First-principles data

According to HSE06, FeSi-type PtAl has a calculated E$_{g}$ of 0.00 eV. Experiment gives PtAl (P213) a band gap of 0 eV (a metal, no gap).
At the DSH level, C$_{2}$H$_{6}$Cl$_{5}$TaTe (Cmc2$_{1}$) shows a calculated E$_{g}$ of 3.95 eV.
According to r2SCAN+D3(BJ), SrAg$_{2}$Si$_{2}$ (I4/mmm) (-2% biaxial strain in the (001) plane) has a calculated E$_{g}$ of 0.00 eV.
At the DD-RSH-CAM level, SrBi2O6 (P-31m) shows a calculated E$_{g}$ of 4.00 eV. When SrBi2O6 (P-31m) is measured, the optical gap is 2.0 eV (diffuse reflectance).
According to HSE06, Sr$_{6}$Ca$_{6}$SnSi$_{5}$ (P-6) (-1.5% biaxial strain in the (0001) plane) has a calculated E$_{g}$ of 0.42 eV.
At the HSE06 level, Co$_{6}$Al$_{5}$Si (Cmmm) shows a calculated E$_{g}$ of 0.00 eV.
According to HSE06, Pt$_{5}$Pd$_{2}$Zn (I4/mmm) (+2.4% biaxial strain in the (100) plane) has a calculated E$_{g}$ of 0.00 eV.
According to PBEsol, Au$_{2}$GaSn$_{2}$ (Cmc2$_{1}$) (+2.4% uniaxial strain along [010], other dimensions held) has a calculated E$_{g}$ of 0.00 eV.
At the HSE06 level, MoCr$_{4}$Ga (F-43m) shows a calculated E$_{g}$ of 0.00 eV.
According to sX-LDA, NaBaVF6 (P312) (-0.5% biaxial strain in the (0001) plane) has a calculated E$_{g}$ of 5.18 eV.
According to vdW-DF, HfZr$_{4}$Zn$_{5}$ (P4/mmm) (-0.8% uniaxial strain along [100]) has a calculated E$_{g}$ of 0.00 eV.
According to SCAN, Ag$_{2}$MnCl$_{4}$ (I-4) has a calculated E$_{g}$ of 2.29 eV.
At the r2SCAN level, AlInS3 (R3m) shows a calculated E$_{g}$ of 2.26 eV.
At the r2SCAN level, IrCoAl$_{2}$ (P4/mmm) shows a calculated E$_{g}$ of 0.00 eV.
According to PBEsol, Al$_{2}$TeS (P4/mmm) (on the lattice of Hg2TeS) has a calculated E$_{g}$ of 0.00 eV.
At the PBEsol+DMFT level, MnGa$_{4}$ (Im-3m) (+2% biaxial strain in the (110) plane, other dimensions held) (remark: not the ground state) shows a calculated E$_{g}$ of 0.00 eV. Experimentally, unstrained MnGa4 (Im-3m) has a band gap of 0 eV (a metal, no gap).
At the HSE06 level, Cd$_{4}$Sn$_{3}$S$_{2}$Te$_{5}$ (Cm) (on the lattice of Pb4Sn3S2Te5) shows a calculated E$_{g}$ of 0.72 eV.
According to PBEsol+D3(BJ), Cs$_{2}$ZnCdAs$_{2}$ (P-4m2) has a calculated E$_{g}$ of 0.00 eV.
According to evGW0@r2SCAN, InAl$_{4}$Sb$_{5}$ (Imm2) has a calculated E$_{g}$ of 1.64 eV.
At the HSE06 level, Be$_{2}$Cd$_{3}$SSe$_{4}$ (I-4m2) shows a calculated E$_{g}$ of 2.04 eV.
According to r2SCAN, C$_{7}$H$_{7}$BrN$_{2}$S (P-1) (at 3 GPa) has a calculated E$_{g}$ of 3.39 eV.
At the vdW-DF-C09 level, MgCdSn$_{2}$O$_{6}$ (R3) shows a calculated E$_{g}$ of 1.75 eV.
At the ωB97X level, montroydite (HgO) shows a calculated E$_{g}$ of 7.34 eV. When HgO (Pnma) is measured, the band gap is 1.9 eV (montroydite).
According to HSE12s, Y$_{5}$ScNi$_{2}$Zn$_{4}$ (C2/m) (+3% biaxial strain in the (001) plane) has a calculated E$_{g}$ of 0.00 eV.